## palladium metaarsenate [P3̄1m]
r2SCAN results
density of states within about 0.2 eV of the Fermi level: 0.442 states/eV per atom

## AlAuV₂ [I4/mmm], on the lattice of Ta2AuAl
PBEsol results
elastic constant C13: 53.91 GPa
elastic constant C33: 160.8 GPa
elastic constant C44: 74.10 GPa
Poisson's ratio (Hill average): 0.274

## cobalt oxyfluoride [P4₁2₁2], spins up-up-down-down
r2SCAN results
largest spin moment on one atom: 1.879 μB
energy relative to the parallel start: -54.55 meV per Co atom

## TiFe₄Si₃ [P4/mmm], -2% biaxial strain in the (001) plane
r2SCAN results
remark: doubtful: the gap is so narrow that the bands may be crossed or inverted
computed smallest direct gap: 0.190 eV

## NiPd [Cmcm], spins alternating (001) planes
r2SCAN results
net moment: 0.00 μB/atom

## IrLaMgGe₂ [C2]
MACE-MPA-0 (machine-learned potential) results
bulk modulus: 83 GPa

## PbHgDy [F4̄3m]
r2SCAN results
density of states within about 0.2 eV of the Fermi level: 2.841 states/eV per atom
mean Fermi velocity: 1.023 10⁵ m/s
spin polarisation near the Fermi level: -83.39 %
largest spin moment on one atom: 4.444 μB

## CaP₂S₄ [I4/m]
PBEsol results
energy of formation: -0.32 eV/atom

## Ta8In [I4/mmm]
MS-B86bl results
density of states within about 0.2 eV of the Fermi level: 0.951 states/eV per atom

## Ir₆CrSc [P4/mmm]
SevenNet-l3i5 (machine-learned potential) results
elastic constant C44: 180.9 GPa
Poisson's ratio (Hill average): 0.318
longitudinal speed of sound in a polycrystal: 5.245 km/s
transverse speed of sound in a polycrystal: 2.711 km/s
elastic Debye temperature: 369.6 K

## Ti₂FeSi₂ [Immm]
r2SCAN results
volume: 13.7 Å³/atom

## BiLuLa₃Sb₃ [Amm2]
LAK results
remark: doubtful: it includes the strain energy of another functional's geometry
energy of formation: -1.21 eV/atom

## Au2TiF6 [P-31m]
LDA results
remark: doubtful: the cell is unstable against strain in DFT
elastic constant C11: 89.32 GPa
elastic constant C12: 73.89 GPa
elastic constant C13: 87.08 GPa
elastic constant C33: 215.9 GPa
elastic constant C44: -20.00 GPa

## MoTa₂O₈ [Cmm2], +0.8% biaxial strain in the (100) plane
r2SCAN results
longest distance from O to its first shell of neighbours: 2.234 Å
strain normal to the (100) plane: -0.471 %

## Sn₃Mg₃Se₂Te₄ [C2/m]
HSE06 results
shortest distance from Te to its first shell of neighbours: 2.952 Å
longest distance from Te to its first shell of neighbours: 3.221 Å

## Pd₄CaO₈ [R3̄m], +3% biaxial strain in the (0001) plane
PBEsol results
energy relative to the unstrained cell: 17.24 meV/atom
mean in-plane stress, positive in tension: 6.447 GPa

## ordered VSi₀.₅Ge₀.₅ [Pmmm]
PBEsol results
energy of formation: -0.26 eV/atom

## BiZrSc [I4/mmm], -4.5% biaxial strain in the (110) plane
PBEsol results
computed band gap: 0.00 eV

## Pb₄AgAuNi₂ [P2/m]
HSE06 results
bulk modulus: 73 GPa

## Al₂In₃P₄As [R3m]
AM05 results
mean electron mass: 0.10 m_e

## rock-salt CsF [Fm-3m]
GW (G₀W₀@PBEsol) results
computed band gap: 8.28 eV
measured: band gap = 9.9 eV

## Cd₄BeSe₅ [I4̄]
DD-r²SCANH results
computed band gap: 2.17 eV

## MnUBa₂S₆ [Fm3̄m]
r2SCAN results
largest spin moment on one atom: 4.160 μB

## Al₂CoPd₆ [Fmmm]
SevenNet-0 (machine-learned potential) results
remark: doubtful: it relaxed to a cell whose proportions differ from the given one's by over 8%; without LO-TO splitting
top optical phonon: 267 cm-1